NaMnSb [P4/nmm], +2% uniaxial deformation along [110]
functional: PBEsol
highest spin magnetic moment among all atomic sites: 3.620 μB
total energy per atom referenced to zero strain: 1.505 meV per atom
longitudinal stress in uniaxial tension (+) or compression (−): 1.016 GPa
lab value: unstrained NaMnSb (PbFCl type, P4/nmm): ordered moment = 4.08 μB (for Mn, extrapolated to 0 K)

Sn2HfRuO6 [P4/mmm]
functional: HSE06
highest spin magnetic moment among all atomic sites: 1.399 μB

InSbNi2O6 [R3], +1% biaxial strain in the (0001) plane
functional: PW91+U
highest spin magnetic moment among all atomic sites: 1.720 μB
lab value: unstrained InSbNi2O6 (trigonal corundum-related Ni3TeO6 type, R3): ordered moment = 1.89 μB (for Ni, 1.7 K, neutron powder diffraction)

NiAg3 [Pm-3m], keeping the PtAg3 lattice
functional: AM05
highest spin magnetic moment among all atomic sites: 0.000 μB

NaFe2O3 [P-3m1]
functional: r²SCAN
remark: not the ground state
highest spin magnetic moment among all atomic sites: 3.923 μB

Li3CoP2O8 [P21/m]
functional: PBE+U
highest spin magnetic moment among all atomic sites: 3.090 μB

MnMoN2 [P-6m2], at 3 GPa
functional: HSEsol
highest spin magnetic moment among all atomic sites: 3.027 μB

Sc3NiO6 [Cmc21]
functional: r²SCAN
highest spin magnetic moment among all atomic sites: 1.880 μB

RbPtCrF7 [Cmcm]
functional: PBE+U
highest spin magnetic moment among all atomic sites: 3.000 μB

chromium(III) tantalate (CrTaO4) [I41md], FM
functional: PBE
highest spin magnetic moment among all atomic sites: 3.006 μB

Sr2RuTiO6 [P4/mmm], under biaxial strain of +1.6% in the (001) plane
functional: LDA
remark: doubtful
highest spin magnetic moment among all atomic sites: 0.015 μB

Li4VCr3O8 [C2]
functional: PBE+U
highest spin magnetic moment among all atomic sites: 2.910 μB

colquiriite-type LiCaVF6
functional: LDA (VWN)
highest spin magnetic moment among all atomic sites: 1.648 μB

Zr3CrN4 [C2/m], at 10 GPa
functional: PBEsol
remark: doubtful
highest spin magnetic moment among all atomic sites: 1.825 μB

CuCdMnF6 [P-31c]
functional: PBE+U
highest spin magnetic moment among all atomic sites: 4.640 μB

Mn3B2TiO8 [Pmc21]
functional: r²SCAN
highest spin magnetic moment among all atomic sites: 4.560 μB